Computed values

Formula & Space group & Theory & Result & experiment \\
\hline
Li$_{2}$MgGeO$_{4}$ & Pmn2$_{1}$ & DFT-r2SCAN & VB1–VB2 splitting 0.00 eV & - \\
rhombohedral BiI3 & R-3 & r2SCAN shifted to the HSE06 gap + SOC & index of refraction at 589 nm for light polarized perpendicular to the c-axis 3.80; RI at 589 nm (along c) 3.41 & refractive index 2.48 (single crystal, in the basal plane), refractive index 2.26 (single crystal, along c) \\
Y$_{3}$AgAu$_{2}$ & P4/mmm & DFT-r2SCAN & DOS at E$_{F}$ with SOC 0.51 per eV per atom & - \\
LiSc2RuO6 & P21/c & r2SCAN shifted to the HSE06 gap & computed excess of the optical onset over the energy gap 0.08 eV; threshold energy for direct absorption of 10 per micrometer 2.91 eV; direct absorption coefficient at 589 nm 0.00 per μm; ideal solar cell efficiency η (thickness L = 0.5 μm, direct absorption) 9.0 % & - \\
Ba$_{2}$PaO$_{4}$ & Pbam & DFT-r2SCAN & DOS at E$_{F}$ with SOC 0.07 per eV per atom & - \\
YCuSnSe$_{3}$ & Cmcm & DFT-r2SCAN & Y 4d orbital occupancy per atom 1.9; Cu 3d orbital occupancy per atom 9.7; barycentre of the filled part of the Cu 3d band referenced to the valence band edge E$_{v}$ -2.04 eV; Sn 5s orbital occupancy per atom 1.9; barycentre of the filled part of the Sn 5s band referenced to the valence band edge E$_{v}$ -5.99 eV; Sn 5p orbital occupancy per atom 1.5 & - \\
cubic FeF$_{3}$ & Pm-3m & r2SCAN+U & AFM–PM transition temperature T$_{N}$ 465 K; mean-field estimate of the ordering temperature 657 K; T$_{CW}$ -718 K; magnon band width 68 meV; maximum spin wave speed c$_{max}$ 23 km/s & FeF3 (FeF3 type, R-3c): Néel temperature 363 K; FeF3 (rhombohedral, R-3c): Curie-Weiss temperature -610 K (single crystal) \\
YbOsO3 & Cmcm & DFT-r2SCAN & Yb 5d orbital occupancy per atom 1.1; barycentre of the filled part of the Yb 5d band referenced to the Fermi energy -5.63 eV; Yb 4f orbital occupancy per atom 13.4; barycentre of the filled part of the Yb 4f band referenced to the Fermi energy -1.14 eV; Os 5d orbital occupancy per atom 5.9; barycentre of the filled part of the Os 5d band referenced to the Fermi energy -3.49 eV & - \\
alpha-Sr$_{2}$CrO$_{4}$ & - & DFT-HSE06 & computed VBM–CBM gap 2.21 eV & Sr2CrO4 (I4/mmm): band gap 0.3 eV (film, in-plane optical conductivity) \\
C$_{8}$H$_{10}$N$_{4}$Se$_{2}$ & C2/c & DFT-HSE06 & computed VBM–CBM gap 2.97 eV & - \\
CsSr$_{2}$Nb$_{3}$O$_{10}$ & P4/mmm & r2SCAN + SOC & SOC-corrected r2SCAN band gap 1.97 eV & - \\
Sr$_{2}$RhIrO$_{8}$ & P-1 & DFT-HSE06 & magnitude of the largest Rh magnetic moment within atomic spheres 0.87 μB; magnitude of the largest O magnetic moment within atomic spheres 0.39 μB & - \\
In$_{3}$Te & Pmmn & r2SCAN+rVV10 & lightness in the CIE L*a*b* color space 87; redness (a*) -1; CIE b* -1; C*$_{ab}$ 2 & - \\
Sc$_{3}$Ru$_{2}$Ga$_{4}$ & C2/m & DFT-r2SCAN & B$_{0}$ 116 GPa & - \\
C$_{13}$H$_{9}$ClN$_{2}$O$_{2}$S & P-1 & r2SCAN+rVV10 shifted to the HSE06 gap & threshold energy for direct absorption of 1 per micrometer 3.42 eV; computed excess of the optical onset over the energy gap 0.16 eV; threshold energy for direct absorption of 10 per micrometer 3.42 eV; direct absorption coefficient at 589 nm 0.00 per μm; ideal solar cell efficiency η (thickness L = 0.5 μm, direct absorption) 1.5 % & - \\
KBe$_{2}$P$_{3}$O$_{10}$ & C2/c & r2SCAN shifted to the HSE06 gap & threshold energy for direct absorption of 1 per micrometer 8.66 eV; computed excess of the optical onset over the energy gap 1.02 eV; threshold energy for direct absorption of 10 per micrometer 9.62 eV; direct absorption coefficient at 589 nm 0.00 per μm; ideal solar cell efficiency η (thickness L = 0.5 μm, direct absorption) 0.0 % & - \\
LaYS$_{2}$ & R-3m & DFT-r2SCAN & La 5d orbital occupancy per atom 2.2; La 4f orbital occupancy per atom 0.2; barycentre of the filled part of the La 4f band referenced to the Fermi energy -2.39 eV; Y 4d orbital occupancy per atom 2.0; S 3p orbital occupancy per atom 4.6; barycentre of the filled part of the S 3p band referenced to the Fermi energy -5.06 eV & - \\
AcTcO$_{4}$F$_{2}$ & P1 & r2SCAN shifted to the HSE06 gap & refractive index for 589 nm light polarised at an angle of 13° to the b-axis 1.87; RI at 589 nm (vibration direction 24° from a) 1.92; principal index of refraction at λ = 589 nm with vibration direction 37° from c 1.93 & - \\
Ba2Rh5Ga4 & Fmmm & DFT-r2SCAN & elastic stiffness constant C$_{44}$ 45.3 GPa; elastic stiffness constant C$_{55}$ 52.3 GPa; elastic stiffness constant C$_{66}$ 41.1 GPa & - \\
K$_{2}$NpSnSe$_{4}$ & P2/m & r2SCAN+rVV10 shifted to the HSE06 gap & long-wavelength index of refraction 2.74; ε$_{∞}$ 7.48; refractive index n (λ = 589 nm) 2.80; Δn (long-wavelength limit) 0.625; optical anisotropy Δn (589 nm) 0.631; threshold energy for direct absorption of 1 per micrometer 1.10 eV & - \\
PbCdCoO$_{4}$ & Imma & r2SCAN+U shifted to the HSE06 gap & computed excess of the optical onset over the energy gap 0.56 eV; threshold energy for direct absorption of 10 per micrometer 2.62 eV; direct absorption coefficient at 589 nm 2.1 per μm; ideal solar cell efficiency η (thickness L = 0.5 μm, direct absorption) 16.4 % & - \\
Rb$_{4}$Ce$_{3}$ThS$_{8}$ & R-3m & DFT-HSE06 & computed VBM–CBM gap 0.00 eV & - \\
Y$_{6}$ZnTe$_{3}$S$_{2}$ & C2/m & r2SCAN+rVV10 & Y-4d N(E$_{F}$) per eV per Y atom 0.57; Zn-3d N(E$_{F}$) per eV per Zn atom 0.021; Te-5s N(E$_{F}$) per eV per Te atom 0.006; Te-5p N(E$_{F}$) per eV per Te atom 0.095; S-3p N(E$_{F}$) per eV per S atom 0.042 & - \\
Sc$_{3}$TiC$_{2}$S$_{2}$ & P3m1 & DFT-r2SCAN & density of states at the Fermi level 0.31 per eV per atom & - \\